rutile magnesium difluoride; DFT (PBE); cell volume per atom: 11.4 A^3/atom [experimental value: volume = 10.73 Å³/atom (diffraction)]
tetragonal BaCu2S2 in I4/mmm, #139, (001) in-plane biaxial strain of +2%; DFT (PBEsol); cell volume per atom: 18.7 A^3/atom [experimental value: unstrained BaCu2S2 (Pnma): volume = 19.51 Å³/atom (diffraction)]
trigonal BaCd2Sb2 in P-3m1, #164; DFT (PBE); cell volume per atom: 33.2 A^3/atom
rock-salt indium mononitride in Fm-3m, #225; DFT-LDA; formation energy: -0.19 eV/atom [experimental value: InN (wurtzite, P63mc): formation enthalpy = -4.6 kcal/mol, or -0.0997 eV/atom (298 K)]
cubic TiNbMoAl in F-43m, #216; r2SCAN meta-GGA; lowest optical phonon frequency at Γ (imaginary shown as negative): 181.3 cm⁻¹
tetragonal IrCuAl2 in P4/mmm, #123; DFT (PBEsol); cell volume per atom: 13.2 A^3/atom
2H-zinc monosulfide; PBEsol on HSE06 bands+SOC; one-third of the trace of the electron mobility tensor at 300 K: 460.2 cm²/Vs; ab-plane electron mobility μ_e at T = 300 K: 453.3 cm²/Vs; electron mobility along the c axis at 300 K: 473.9 cm²/Vs; hole mobility at 300 K averaged over x, y and z: 41.01 cm²/Vs; 300 K ab-plane hole mobility μ_h: 46.14 cm²/Vs; c-axis hole mobility at 300 K: 30.74 cm²/Vs [experimental value: ZnS (cubic, F-43m): hole mobility = 0.001 m²/(V s) (298 K); ZnS (phase not stated): electron mobility = 0.0165 m²/(V s) (300 K, pure), hole mobility = 10 cm²/(V s) (300 K, high purity); ZnS (wurtzite, P63mc): electron mobility = 165 cm²/(V s) (along c, drift mobility); ZnS (α, wurtzite, P63mc): electron mobility = 165 cm²/(V s) (in the basal plane); ZnS (β, zincblende, F-43m): hole mobility = 10 cm²/(V s)]
WMoN in R3m; DFT (PBEsol); ρλ figure of merit for basal-plane transport: 9.370 10⁻¹⁶ Ω m²; ρ_0 × λ (∥ c): 12.83 10⁻¹⁶ Ω m²